Computed values

Task: estimate the r2SCAN meta-GGA result for AlCaSr (space group C2/m, No. 12).
Answer: shear modulus 13.7 GPa, Young's modulus 34.2 GPa, Poisson ratio 0.25, density 2.24 g/cm³, hydrostatic bulk modulus 22.5 GPa and universal anisotropy index 0.69

Q: What does r2SCAN+rVV10 give for PuTl2I2Br4 (space group Immm, No. 71)?
A: The net magnetic moment is 0.00 μB per atom.

Task: estimate the r2SCAN meta-GGA result for LaCN2F (space group P21/m, No. 11).
Answer: computed band gap 3.38 eV

Task: estimate the HSE06 hybrid DFT result for TiZrS6 (space group Pm, No. 6).
Answer: computed band gap 1.48 eV

Task: estimate the r2SCAN meta-GGA result for CuLaCaSi3 (space group Fmmm, No. 69).
Answer: states at the Fermi level per eV per atom of its element (Ca 3d) 0.49, states at the Fermi level per eV per atom of its element (La 5d) 0.89, states at the Fermi level per eV per atom of its element (La 4f) 0.073, states at the Fermi level per eV per atom of its element (Cu 3d) 0.070 and states at the Fermi level per eV per atom of its element (Si 3p) 0.17

Task: estimate the r2SCAN meta-GGA result for GaPdTa (space group I4mm, No. 107).
Answer: electrons per atom (filled shells, Ga 4p) 2.3 and band centre from the Fermi level (filled shells, Ga 4p) -4.18 eV

Task: estimate the r2SCAN meta-GGA result for PdTlK2F6 (space group C2/m, No. 12).
Answer: hole mass (at 7° from the normal to the bc plane) 0.99 m_e, hole mass (along b) 3.1 m_e and hole mass (at 7° from c) 3.8 m_e

Q: What does r2SCAN+rVV10 give for C8H12O4 (space group P-1, No. 2)?
A: The volume is 7.8 Å³ per atom.
In experiments on C8H12O4 (P-1), the volume is 8.54 Å³/atom (298 K, diffraction).

Task: estimate the r2SCAN+rVV10 result for PuPb2TlCl8 (space group Pmmm, No. 47).
Answer: electron mass (along a) 31 m_e

Q: What does r2SCAN meta-GGA give for ZnPtNb2 (space group Pmmm, No. 47)?
A: The width of hyperbolic range is 0.00 eV and the mean interband ε2 from 800 to 2500 nm is 40.

Q: What does r2SCAN meta-GGA give for NaBa2Nb5O15 (space group P4bm)?
A: The formation energy is -3.03 eV per atom.

Q: What does r2SCAN meta-GGA give for Ni2Pt9Zn (space group P4/mmm)?
A: The states at Fermi level with spin-orbit coupling is 1.10 per eV per atom and the cohesive energy with spin-orbit coupling is 4.91 eV/atom.